{"compound": "sphalerite ZnTe", "system": "(110) facet, film 8.6 angstroms in thickness", "method": "DFT-PBEsol", "electron affinity [eV]": 3.33, "measured": "ZnTe (F-43m): electron affinity 3.5 eV (approximate value)"}
{"compound": "TiGeCSi", "space_group": "P3m1, trigonal", "system": "(11-20) facet, film 5.4 angstroms in thickness", "method": "DFT-PBEsol", "electron affinity [eV]": 4.19}
{"compound": "CrAlO2Cl2", "space_group": "Pmm2, orthorhombic", "system": "nanosheet, number of layers: 2", "method": "DFT-PBE", "remark": "doubtful", "electron affinity [eV]": 4.91}
{"compound": "diamond cubic Si", "space_group": "Fd-3m", "system": "(001) surface, 9.6 Å film, hydrogen-capped", "method": "optB88-vdW", "electron affinity [eV]": 3.72}
{"compound": "ordered In0.5Al0.5N", "space_group": "Pna21, orthorhombic", "system": "(100) facet, film 14.4 angstroms in thickness", "method": "HSE06@PBE", "electron affinity [eV]": 4.10}
{"compound": "ordered In0.25Ga0.75Se", "space_group": "Cm, monoclinic", "system": "nanosheet, number of layers: 2", "method": "r2SCAN+rVV10", "remark": "doubtful", "electron affinity [eV]": 3.92}
{"compound": "cubic diamond (C)", "system": "(110) facet, hydrogen-terminated film, 5.0 Å thick", "method": "DFT-PBE", "electron affinity [eV]": 1.15}
{"compound": "ordered Ge0.5Si0.5O2", "space_group": "Cmmm, orthorhombic", "system": "(010) facet, film 12.3 angstroms in thickness", "method": "DFT-PBEsol", "electron affinity [eV]": 5.49}
{"compound": "Ga3PAs2", "space_group": "Imm2, orthorhombic", "system": "(010) facet, film 18.0 angstroms in thickness", "method": "PBE+D4", "electron affinity [eV]": 4.01}
{"compound": "zinc-blende AlSb", "system": "(110) facet, film 11.0 angstroms in thickness", "method": "SCAN", "electron affinity [eV]": 4.31, "measured": "electron affinity 3.6 eV ((110) face, photoelectric threshold minus the band gap)"}
{"compound": "Ge5Si", "space_group": "Imm2, orthorhombic", "system": "(100) facet, hydrogen-terminated film, 4.0 Å thick", "method": "PBE0@PBE", "electron affinity [eV]": 2.44}
{"compound": "Mg2CdO3", "space_group": "I4/mmm, tetragonal", "system": "(110) facet, film 8.9 angstroms in thickness", "method": "DFT-PBEsol", "electron affinity [eV]": 3.21}
{"compound": "As2Se3", "space_group": "C2/m, monoclinic", "system": "nanosheet, number of layers: 2", "method": "DFT (LDA)", "electron affinity [eV]": 4.47}
{"compound": "MgZnO2", "space_group": "P4/mmm", "system": "(110) surface, 8.5 Å film", "method": "PBE+D3", "electron affinity [eV]": 2.95}
{"compound": "3C-SiC", "space_group": "F-43m, cubic", "system": "(110) facet, hydrogen-terminated film, 20.0 Å thick", "method": "LAK", "electron affinity [eV]": 3.00}
{"compound": "Al4Te2SeS", "system": "sheet", "method": "DFT-PBE", "electron affinity [eV]": 4.03}
{"compound": "beta-GaN", "system": "(110) facet, film 11.3 angstroms in thickness", "method": "WC", "electron affinity [eV]": 4.10, "measured": "GaN (P63mc): electron affinity 4.06 eV (approximate)"}
{"compound": "CuPt-ordered InAs0.5Sb0.5", "space_group": "R3m, rhombohedral", "system": "(11-20) facet, film 9.1 angstroms in thickness", "method": "DFT-PBE", "electron affinity [eV]": 4.06}
{"compound": "Janus SnSSe", "space_group": "P3m1", "system": "sheet, 4 layers", "method": "DFT (LDA)", "remark": "doubtful", "electron affinity [eV]": 5.40}
{"compound": "MgHg2S2Se", "space_group": "P3m1, trigonal", "system": "(11-20) facet, film 4.2 angstroms in thickness", "method": "DFT-PBEsol", "electron affinity [eV]": 3.69}
{"compound": "AgCoO2", "space_group": "R-3m, rhombohedral", "system": "(11-20) facet, film 8.5 angstroms in thickness", "method": "DFT (r2SCAN)", "electron affinity [eV]": 4.18}
{"compound": "ordered InTe0.5Se0.5", "space_group": "R3m, rhombohedral", "system": "nanosheet, layer count 1", "method": "PBE+D4", "remark": "doubtful", "electron affinity [eV]": 4.12}
{"compound": "ordered Sb2Se2.5S0.5", "space_group": "Pmn21, orthorhombic", "system": "nanosheet, layer count 1", "method": "PBE+D3(BJ)", "remark": "doubtful", "electron affinity [eV]": 4.27}
{"compound": "Al3BAs4", "space_group": "R3m, rhombohedral", "system": "(11-20) facet, film 9.6 angstroms in thickness", "method": "DFT-PBE", "electron affinity [eV]": 4.34}
{"compound": "CaMgSi", "space_group": "Pnma, orthorhombic", "system": "(001) facet, film 16.5 angstroms in thickness", "method": "DFT-PBEsol", "electron affinity [eV]": 2.53}
{"compound": "B2Te5", "space_group": "I4/m, tetragonal", "system": "(100) facet, film 8.0 angstroms in thickness", "method": "DFT-PBE", "electron affinity [eV]": 4.04}
{"compound": "ordered InSe0.5S0.5", "space_group": "P3m1, trigonal", "system": "nanosheet, number of layers: 3", "method": "PBE+D3(BJ)", "remark": "doubtful", "electron affinity [eV]": 4.87}
{"compound": "V4GaS8", "space_group": "F-43m, cubic", "system": "(001) facet, film 4.8 angstroms in thickness", "method": "DFT (r2SCAN)", "remark": "doubtful", "electron affinity [eV]": 5.05}
{"compound": "InAlP2", "space_group": "P3m1", "system": "(11-20) surface, 10.0 Å film", "method": "DFT (LDA)", "electron affinity [eV]": 4.23}
{"compound": "Bi2Sb2SeTe5", "space_group": "C2/m", "system": "sheet, 2 layers", "method": "DFT (LDA)", "electron affinity [eV]": 4.81}
{"compound": "Li2MnO2", "space_group": "P-3m1, trigonal", "system": "(0001) facet, film 15.7 angstroms in thickness", "method": "DFT-PBEsol", "remark": "doubtful", "electron affinity [eV]": 1.30}
{"compound": "SiO2", "system": "film, in (0001) orientation,, ~7 Å thick, outermost O replaced by S", "method": "DFT-PBE", "electron affinity [eV]": 4.31}